Simulation summary

Cu₆SnWSe₄S₄ in #44, +2.4% biaxial strain in the (010) plane, other dimensions held
functional: hybrid DFT (HSE06)
remark: without LO-TO splitting
highest zone-center phonon frequency: 443 cm-1

MgAl in #123
functional: MACE-MPA-0 (machine-learned potential)
remark: without LO-TO splitting
highest zone-center phonon frequency: 258 cm-1

Au₂In₂BiSb in #115, +2% biaxial strain in the (001) plane
functional: DFT (r2SCAN)
remark: without LO-TO splitting
highest zone-center phonon frequency: 128 cm-1

HfRuIrAl in #216, +1% uniaxial strain along [111]
functional: MACE-MPA-0 (machine-learned potential)
remark: without LO-TO splitting
highest zone-center phonon frequency: 289 cm-1

HfPb₂GeO₈ in #35, on the lattice of HfSn2GeO8
functional: DFT (PBEsol)
remark: without LO-TO splitting
highest zone-center phonon frequency: 815 cm-1

ordered Hf₀.₅Zr₀.₅V₅ in #12, -1.6% biaxial strain in the (001) plane
functional: MACE-MPA-0 (machine-learned potential)
remark: without LO-TO splitting
highest zone-center phonon frequency: 250 cm-1

Hg₄Zn₂S₃Se₃ in #156
functional: DFT (r2SCAN)
remark: without LO-TO splitting
highest zone-center phonon frequency: 315 cm-1

RuWN in Imma
functional: DFT (PBEsol)
remark: without LO-TO splitting
highest zone-center phonon frequency: 511 cm-1

In5P3AsSb in Cm, +2.25% biaxial strain in the (001) plane
functional: DFT (r2SCAN)
remark: without LO-TO splitting
highest zone-center phonon frequency: 314 cm-1

ordered Mg₀.₂Cd₀.₂Zn₀.₆S in #160, +2% uniaxial strain along [1-100]
functional: DFT (r2SCAN)
remark: without LO-TO splitting
highest zone-center phonon frequency: 392 cm-1

K2NiF4-type Ca₂SiO₄, +1.5% shear strain between [001] and [100]
functional: MACE-MPA-0 (machine-learned potential)
remark: without LO-TO splitting
highest zone-center phonon frequency: 689 cm-1

MnGaF₆ in #148
functional: DFT (PBEsol)
remark: without LO-TO splitting
highest zone-center phonon frequency: 613 cm-1

ScIrGa₂ in #63
functional: PET-OMat-S (machine-learned potential)
remark: without LO-TO splitting
highest zone-center phonon frequency: 222 cm-1

NiCuZnAl in #99
functional: PET-OMat-S (machine-learned potential)
remark: without LO-TO splitting
highest zone-center phonon frequency: 304 cm-1

Ir₃Ga₂B in #25
functional: DFT (PBEsol)
remark: without LO-TO splitting
highest zone-center phonon frequency: 624 cm-1

KRbIn2As2O in Cm, +2.25% shear strain between [010] and [100]
functional: hybrid DFT (HSE06)
remark: without LO-TO splitting
highest zone-center phonon frequency: 591 cm-1

NbMnFeSn in F-43m
functional: optPBE-vdW
remark: without LO-TO splitting
highest zone-center phonon frequency: 259 cm-1

HfRuCuSi₂ in #119, +2.25% biaxial strain in the (001) plane
functional: hybrid DFT (HSE06)
remark: without LO-TO splitting
highest zone-center phonon frequency: 533 cm-1

LaNbO₄ in #216
functional: r2SCAN+D3(BJ)-ATM
remark: without LO-TO splitting
highest zone-center phonon frequency: 932 cm-1
expt.: LaNbO4 (C2/c): highest zone-centre phonon 803 cm⁻¹ (at room temperature, by Raman spectroscopy, on a polycrystal)

NiAuPb₂ in #164, -3.6% biaxial strain in the (10-10) plane
functional: PET-MAD-S 1.6 (machine-learned potential)
remark: without LO-TO splitting
highest zone-center phonon frequency: 240 cm-1

ordered Sc₀.₅Al₀.₅N in #123
functional: DFT (PBEsol)
remark: without LO-TO splitting
highest zone-center phonon frequency: 630 cm-1

ordered BaSe₀.₂₅Te₀.₇₅ in #65, +1.6% biaxial strain in the (001) plane, other dimensions held
functional: DFT (r2SCAN)
remark: without LO-TO splitting
highest zone-center phonon frequency: 117 cm-1

ZnO in P3m1
functional: DFT (r2SCAN)
remark: without LO-TO splitting
highest zone-center phonon frequency: 560 cm-1
expt.: ZnO (P63mc): highest zone-centre phonon 552 cm⁻¹ (the silent B1 mode, at 10 K, by inelastic neutron scattering, on a single crystal)

Sr₂MgTe₃ in #164
functional: DFT (r2SCAN)
remark: without LO-TO splitting
highest zone-center phonon frequency: 219 cm-1

Pb₂CdI₆ in #162, -2.25% biaxial strain in the (0001) plane
functional: HSE06+D3
remark: without LO-TO splitting
highest zone-center phonon frequency: 125 cm-1

L12 Pt3In in Pm-3m
functional: hybrid DFT (HSE06)
remark: without LO-TO splitting
highest zone-center phonon frequency: 185 cm-1

Sn4SSe3 in R-3m, -2.4% uniaxial strain along [1-100]
functional: DFT (r2SCAN)
remark: without LO-TO splitting
highest zone-center phonon frequency: 203 cm-1

SnTeHBr in #160
functional: r2SCAN+D3(BJ)
remark: without LO-TO splitting
highest zone-center phonon frequency: 832 cm-1

Ir₂PtCu₂Al₃ in #35
functional: PET-MAD-S 1.6 (machine-learned potential)
remark: without LO-TO splitting
highest zone-center phonon frequency: 406 cm-1

H2CdO2 in Cm
functional: DFT (PBEsol)
remark: without LO-TO splitting
highest zone-center phonon frequency: 3643 cm-1
expt.: H2CdO2 (P-3m1): highest zone-centre phonon 3607 cm⁻¹ (powder, infrared absorption)

PdP₂O₆ in #53
functional: hybrid DFT (HSE06)
remark: without LO-TO splitting
highest zone-center phonon frequency: 1229 cm-1

Rb2PdF5 in P4/mmm, at 7.5 GPa
functional: hybrid DFT (HSE06)
remark: without LO-TO splitting
highest zone-center phonon frequency: 579 cm-1